| Compound | Symmetry | System | Theory | Remark | Result | experimental value |
|---|---|---|---|---|---|---|
| Ba2MgGe2O7 | P-421m | (001) surface | band alignment in G0W0 (on r²SCAN's bands) | about 3.0 eV more on a face of like energy | G₀W₀ ionisation potential (IP) 5.28 eV; EA (G0W0) -1.30 eV; VBO for holes coming from CdTe (G₀W₀, most stable face) -1.01 eV; G0W0 barrier min(Φe, Φh) for injection from CdTe -1.01 eV | - |
| GeSe | Cmcm | (010) surface | band alignment in G0W0 (on r²SCAN's bands) | the crystal distorts in a learned potential | G₀W₀ ionisation potential (IP) 4.94 eV; EA (G0W0, most stable surface) 4.20 eV | GeSe (Pnma): electron affinity 4.27 eV (ionisation energy less the band gap); GeSe (orthorhombic (GeS-type, Pnma)): ionisation energy 5.47 eV (photoemission) |
| ordered Mg0.5Hg0.5SnP2 | I-4 | (110) facet | band alignment in G0W0 (on r²SCAN's bands) | - | G₀W₀ ionisation potential (IP) 6.04 eV; EA (G0W0) 4.66 eV | - |
| chalcopyrite magnesium germanium diarsenide | - | (110) facet | band alignment in G0W0 (on r²SCAN's bands) | - | G₀W₀ ionisation potential (IP) 5.84 eV | - |
| Bi2OS2 | P4/nmm | (001) surface | band alignment in G0W0 (on r²SCAN's bands) | - | G₀W₀ ionisation potential (IP) 6.04 eV; EA (G0W0) 4.68 eV | - |
| aluminium monoxycarbide | P63mc | (11-20) facet | band alignment in G0W0 (on r²SCAN's bands) | - | G₀W₀ ionisation potential (IP) 5.72 eV; EA (G0W0) 2.63 eV | - |
| TlPt2Se3 | P-3m1 | (0001) surface | band alignment in G0W0 (on r²SCAN's bands) | - | G₀W₀ ionisation potential (IP) 4.96 eV; EA (G0W0) 4.31 eV; conduction-band margin for H₂ generation at pH 7 from one-shot GW -0.28 eV; G0W0 driving force for oxygen evolution at pH 7 -0.29 eV; G₀W₀ minimum band-edge margin for overall water splitting at neutral pH on the lowest-energy surface -0.29 eV | - |
| Ag2HgI2 | R-3m | (0001) facet | band alignment in G0W0 (on r²SCAN's bands) | - | G₀W₀ ionisation potential (IP) 7.27 eV; EA (G0W0, most stable surface) 4.88 eV | - |
| RaTaO2N | P4/mmm | (201) surface | band alignment in G0W0 (on r²SCAN's bands) | about 0.9 eV more on a face of like energy | G₀W₀ ionisation potential (IP) 4.46 eV; EA (G0W0) 3.05 eV | - |
| NaLiTe | Pnma | (100) facet | band alignment in G0W0 (on r²SCAN's bands) | about 0.9 eV more on a face of like energy | G₀W₀ ionisation potential (IP) 4.74 eV; EA (G0W0, most stable surface) 0.55 eV | - |
| monoclinic bismuth sesquioxide | - | (010) facet | band alignment in G0W0 (on r²SCAN's bands) | - | G₀W₀ ionisation potential (IP) 5.95 eV; EA (G0W0) 2.44 eV | - |
| Sb3TeI4Cl3 | P3m1 | (0001) facet | band alignment in G0W0 (on r²SCAN's bands) | from the mean of two unlike faces | G₀W₀ ionisation potential (IP) 6.90 eV; EA (G0W0, most stable surface) 4.39 eV | - |
| Na3SbSe3 | P213 | (100) surface | band alignment in G0W0 (on r²SCAN's bands) | about 0.6 eV more on a face of like energy | G₀W₀ ionisation potential (IP) 5.82 eV; EA (G0W0) 2.53 eV; G0W0 driving force for oxygen evolution at pH 7 0.57 eV | - |
| zinc-blende ZnSe | F-43m | (110) facet | band alignment in G0W0 (on r²SCAN's bands) | - | G₀W₀ ionisation potential (IP) 6.87 eV; EA (G0W0, most stable surface) 4.05 eV | ionisation energy 6.82 eV ((110) face, photothreshold), electron affinity 4.12 eV ((110) face, photoemission ionisation energy minus band gap) |
| rubidium hexafluoroantimonate | R-3 | (11-20) facet | band alignment in G0W0 (on r²SCAN's bands) | - | G₀W₀ ionisation potential (IP) 13.13 eV; EA (G0W0, most stable surface) 2.66 eV | - |
| 1T-stannic sulfide | - | (0001) facet | band alignment in G0W0 (on r²SCAN's bands) | - | G₀W₀ ionisation potential (IP) 7.50 eV; EA (G0W0, most stable surface) 5.20 eV | SnS2 (P-3m1): ionisation energy 6.44 eV (single crystal, 300 K, slight surface contamination, possible band bending, XPS), electron affinity 4.16 eV (single crystal, 300 K, slight surface contamination, possible band bending, XPS and IPES) |
| TaSbO4 | Pbcn | (010) facet | band alignment in G0W0 (on r²SCAN's bands) | the crystal distorts in a learned potential | G₀W₀ ionisation potential (IP) 7.08 eV; EA (G0W0, most stable surface) 3.13 eV | - |
| lithium hexafluoroarsenate(V) | R-3 | (01-12) facet | band alignment in G0W0 (on r²SCAN's bands) | - | G₀W₀ ionisation potential (IP) 13.99 eV; EA (G0W0, most stable surface) 2.53 eV | - |
| ordered Mg0.75Cd0.25S | P-43m | (110) facet | G0W0 from r²SCAN, with the vacuum from r²SCAN | - | G₀W₀ ionisation potential (IP) 7.94 eV; EA (G0W0) 3.38 eV | - |
| BiSc3S6 | P21/m | (20-1) surface | band alignment in G0W0 (on r²SCAN's bands) | about 0.8 eV more on a face of like energy | G₀W₀ ionisation potential (IP) 6.51 eV; G₀W₀ hole barrier Φh from Si at the lowest-energy surface 0.58 eV | - |
| ordered ZnTe0.25Se0.75 | I-42m | (110) facet, against: water | band alignment in G0W0 (on r²SCAN's bands) | - | G₀W₀ ionisation potential (IP) 6.64 eV; EA (G0W0) 4.11 eV; conduction-band margin for H₂ generation at pH 7 from one-shot GW -0.08 eV; G0W0 driving force for oxygen evolution at pH 7 1.39 eV; G₀W₀ minimum band-edge margin for overall water splitting at neutral pH on the lowest-energy surface -0.08 eV | - |
| Ca2Ga2O5 | Ima2 | (010) surface | band alignment in G0W0 (on r²SCAN's bands) | about 1.1 eV less on a face of like energy | G₀W₀ ionisation potential (IP) 7.96 eV; EA (G0W0, most stable surface) 3.12 eV | - |
| BiGeTe3 | R-3 | (0001) facet, against: InP | band alignment in G0W0 (on r²SCAN's bands) | - | G₀W₀ ionisation potential (IP) 5.59 eV; EA (G0W0) 4.65 eV; E_CBM − E_CBM(InP) for the most stable facet in G₀W₀ -0.11 eV; VBO for holes coming from InP (G₀W₀, most stable face) -0.40 eV; G0W0 barrier min(Φe, Φh) for injection from InP -0.40 eV | - |
| Nb9O21(AsO4) | C2 | (10-1) facet | band alignment in G0W0 (on r²SCAN's bands) | - | G₀W₀ ionisation potential (IP) 8.59 eV; EA (G0W0, most stable surface) 4.57 eV | - |
| sodium hexafluoroarsenate(V) | Fm-3m | (100) facet | band alignment in G0W0 (on r²SCAN's bands) | - | G₀W₀ ionisation potential (IP) 13.59 eV; EA (G0W0, most stable surface) 1.84 eV | - |
| Lu2GeO5 | C2/c | (110) facet | band alignment in G0W0 (on r²SCAN's bands) | about 0.5 eV more on a face of like energy | G₀W₀ ionisation potential (IP) 8.95 eV; EA (G0W0, most stable surface) 2.59 eV | - |
| HgGa2S2 | R-3m | (0001) surface | band alignment in G0W0 (on r²SCAN's bands) | - | G₀W₀ ionisation potential (IP) 6.46 eV; EA (G0W0) 4.07 eV | - |
| RbK2ScV2O8 | P-3m1 | (0001) facet, atoms: as cut | band alignment in G0W0 (on r²SCAN's bands) | - | G₀W₀ ionisation potential (IP) 7.26 eV; EA (G0W0) 1.60 eV | - |
| RbBiTe2 | R-3m | (10-14) facet | band alignment in G0W0 (on r²SCAN's bands) | - | G₀W₀ ionisation potential (IP) 5.48 eV; EA (G0W0, most stable surface) 3.71 eV | - |
| Bi2AsS2 | C2/m | (20-1) facet | band alignment in G0W0 (on r²SCAN's bands) | - | G₀W₀ ionisation potential (IP) 4.67 eV; EA (G0W0) 3.99 eV; VBO for holes coming from CdTe (G₀W₀, most stable face) -1.62 eV; G0W0 barrier min(Φe, Φh) for injection from CdTe -1.62 eV; E_CBM − E_CBM(CdTe) for the most stable facet in G₀W₀ 0.50 eV | - |
| cubic perovskite barium metatitanate | - | (211) facet | band alignment in G0W0 (on r²SCAN's bands) | the crystal distorts in a learned potential | G₀W₀ ionisation potential (IP) 6.82 eV; EA (G0W0, most stable surface) 3.49 eV | BaTiO3 (P4mm): electron affinity 3.82 eV |
| PbMgF6 | R-3 | (01-12) facet | band alignment in G0W0 (on r²SCAN's bands) | - | G₀W₀ ionisation potential (IP) 13.42 eV; EA (G0W0) 6.02 eV | - |